Simulation summary

* BeMg3SeTeS2 in #8, uniaxially strained by -1.6% along [010]: r²SCAN volume 23.5 Å³ per atom
* CdBi$_2$HfO$_6$ in R3, no. 146: r2SCAN-L volume 14.7 Å³ per atom
* NiCuAl$_2$ in R3m, no. 160: revTPSS volume 12.6 Å³ per atom
* Sr2Au2Zn3Si3 in C2: optPBE-vdW volume 20.8 Å³ per atom
* Mg2LaHgP3 in P63/mmc, -1.2% uniaxial strain along [11-20]: HSE06 volume 23.7 Å³ per atom
* AlS in P63/mmc, at 6 GPa: HSE06+D3 volume 19.2 Å³ per atom
* CaZn$_3$V$_2$O$_8$ in R$\bar{3}$m, no. 166: r²SCAN volume 11.1 Å³ per atom
* NaBiO$_2$ in C2/c, no. 15: PET-OMAD-S (machine-learned potential) volume 15.2 Å³ per atom [experiment: volume 15.60 Å³/atom (diffraction)]
* Ga$_5$AlPN$_5$ in P3m1, no. 156: PET-OMat-S (machine-learned potential) volume 12.8 Å³ per atom
* TiCrC$_2$ in R3m, no. 160: r²SCAN volume 9.2 Å³ per atom
* NiWB$_2$ in Pm, no. 6: PET-OMat-S (machine-learned potential) volume 9.5 Å³ per atom
* Nb$_2$N in P4$_2$/mnm, no. 136: GGA-PBEsol volume 13.4 Å³ per atom
* AlTaO$_4$ in F$\bar{4}$3m, no. 216: GGA-PBEsol volume 23.7 Å³ per atom [experiment: AlTaO4 (C2/m): volume 11.73 Å³/atom (diffraction)]
* Y2Mn2FeCoGe4 in C222: GGA-PBEsol volume 15.8 Å³ per atom
* rock-salt ScSe, -2% biaxial strain in the (001) plane: HSE06 volume 19.4 Å³ per atom [experiment: unstrained ScSe (Fm-3m): volume 20.09 Å³/atom (diffraction)]
* Ti$_5$Rh$_3$ in Im$\bar{3}$m, no. 229: PET-OMAD-S (machine-learned potential) volume 14.6 Å³ per atom
* BaLa$_2$Mn in R3m, no. 160: MACE-MPA-0 (machine-learned potential) volume 38.7 Å³ per atom
* ordered Mg$_{0.8}$Zn$_{0.2}$S$_{0.8}$Te$_{0.2}$ in I$\bar{4}$, no. 82: SevenNet-l3i5 (machine-learned potential) volume 24.3 Å³ per atom
* BaSrCa$_2$P$_2$O in I4mm, no. 107, +0.5% uniaxial strain along [001]: LDA volume 23.3 Å³ per atom
* Ti5VAl2C4 in P3m1: HSE12s volume 12.1 Å³ per atom
* SrMg$_2$P$_2$ in I4/mmm, no. 139: r²SCAN volume 22.6 Å³ per atom
* ordered Na$_{0.5}$Li$_{0.5}$AuF$_4$ in C2/m, no. 12, +3.6% biaxial strain in the (001) plane: WC volume 14.4 Å³ per atom
* K$_2$ZnZrS$_4$ in P2/m, no. 10: Hartree-Fock volume 24.9 Å³ per atom
* CsO$_4$Br in I4$_1$/amd, no. 141: GGA-PBEsol volume 20.1 Å³ per atom [experiment: volume 20.42 Å³/atom (diffraction)]
* Hg$_4$MgZnSe$_4$Te$_2$ in C222, no. 21: revPBE0 volume 30.2 Å³ per atom
* TaPt$_2$ in Cmcm, no. 63, +1.5% uniaxial strain along [100]: MACE-MPA-0 (machine-learned potential) volume 16.4 Å³ per atom [experiment: unstrained TaPt2 (Cmcm): volume 15.90 Å³/atom (diffraction)]
* RbAu$_3$S$_2$ in P$\bar{3}$m1, no. 164: GGA-PBEsol volume 26.9 Å³ per atom
* Sr$_2$TiSnO$_6$ in I4/m, no. 87: MS-B86bl volume 13.0 Å³ per atom
* MoInO4 in I41md: GGA-PBEsol volume 12.0 Å³ per atom
* HfNbTiN3 in P312: GGA-PBEsol volume 10.8 Å³ per atom
* ordered Cu$_2$ZrSe$_{1.5}$S$_{1.5}$ in Cm, no. 8: PET-OMAD-S+D3(BJ) (machine-learned potential) volume 18.1 Å³ per atom
* RbK2H2F in I4/mmm, No. 139: optB88-vdW volume 21.4 Å³ per atom